Calculated properties

We ran r2SCAN meta-GGA on NbPt2 intermetallic [Immm, #71] ((001) plane strained biaxially by -1.6%) and found that its volume is 15.5 Å³/atom. In the lab, unstrained NbPt2 (Immm) shows a volume of 15.60 Å³/atom (diffraction).

When KPtO6I [P312] (+1.5% biaxial strain in the (11-20) plane) is calculated with DFT-LDA, the volume is 15.3 Å³/atom.

We ran DFT (PBEsol) on AlBNP [Pmm2] (+2.4% uniaxial strain along [001]) and found that its volume is 11.2 Å³/atom.

When AuPd2In [I4/mmm] is calculated with r2SCAN+D3(BJ)-ATM, the volume is 16.5 Å³/atom.

We ran r2SCAN meta-GGA on Mg3Zr intermetallic [P4/mmm, #123] and found that its volume is 22.1 Å³/atom.

We ran N12 on In5AlAs3Bi3 [P3m1] and found that its volume is 32.2 Å³/atom.

When rubidium lead cadmium selenide (Rb2PbCd2Se4) [C2/m, #12] (under uniaxial strain of +2% in the [010] direction) is calculated with r2SCAN+rVV10, the volume is 30.9 Å³/atom.

When UCdNAs [R-3m] is calculated with DFT (PBEsol), the volume is 18.5 Å³/atom.

We ran r2SCAN+rVV10 on boron monoselenide [R-3m, #166] ((0001) plane strained biaxially by +2%) and found that its volume is 16.8 Å³/atom.

We ran DFT (PBEsol) on gamma-TeO2 [P212121] and found that its volume is 15.1 Å³/atom. Experiment gives TeO2 (P212121) a volume of 15.23 Å³/atom (diffraction).

When TaWMo2Si8 [Pmmm] is calculated with r2SCAN+SOC, the volume is 13.6 Å³/atom.

We ran SevenNet-l3i5 (machine-learned potential) on zirconium vanadium nitride (ZrV2N) [P4/nmm, #129] and found that its volume is 13.5 Å³/atom.

When ZnIn2Se4 [P-42m] is calculated with r2SCAN+D4, the volume is 27.0 Å³/atom. When ZnIn2Se4 (I-4) is measured, the volume is 26.60 Å³/atom (diffraction).

When lutetium nitride (Lu5N4) [R-3m, #166] is calculated with r2SCAN+D3(BJ)-ATM, the volume is 14.9 Å³/atom.

We ran PET-OMat-S (machine-learned potential) on HfPdGa intermetallic [P-6m2, #187] and found that its volume is 17.2 Å³/atom. Experiment gives HfPdGa (P-62c) a volume of 16.99 Å³/atom (293 K, diffraction).

When ordered Sn0.25Si0.75 [R-3m, #166] ((0001) plane strained biaxially by -3%) is calculated with r2SCAN meta-GGA, the volume is 22.5 Å³/atom.

We ran SevenNet-0 (machine-learned potential) on InGa3Sb2As2 [Amm2, #38] and found that its volume is 28.3 Å³/atom.

We ran r2SCAN meta-GGA on Mn2CoGa intermetallic [F-43m, #216] (remark: doubtful: the run may have ended in a false, metastable or unconverged electronic or spin state) and found that its volume is 12.8 Å³/atom.

We ran SevenNet-0 (machine-learned potential) on trimanganese silicide [Pm-3m, #221] and found that its volume is 11.3 Å³/atom. When Mn3Si (Fm-3m) is measured, the volume is 11.71 Å³/atom (diffraction).

We ran DFT (PBEsol) on Ti3WN2 [Imm2] and found that its volume is 12.2 Å³/atom.

We ran rev-vdW-DF2 on 1T-HfSe2 [P-3m1] and found that its volume is 25.1 Å³/atom.

We ran PET-OMat-S+D3(BJ) (machine-learned potential) on LuTi2TaO8 [I-4m2] and found that its volume is 12.2 Å³/atom.

We ran PET-OMat-S (machine-learned potential) on NaSnP [P3m1] and found that its volume is 26.3 Å³/atom.

We ran DFT (PBEsol) on VRu2Zn intermetallic [P4/mmm, #123] and found that its volume is 13.1 Å³/atom.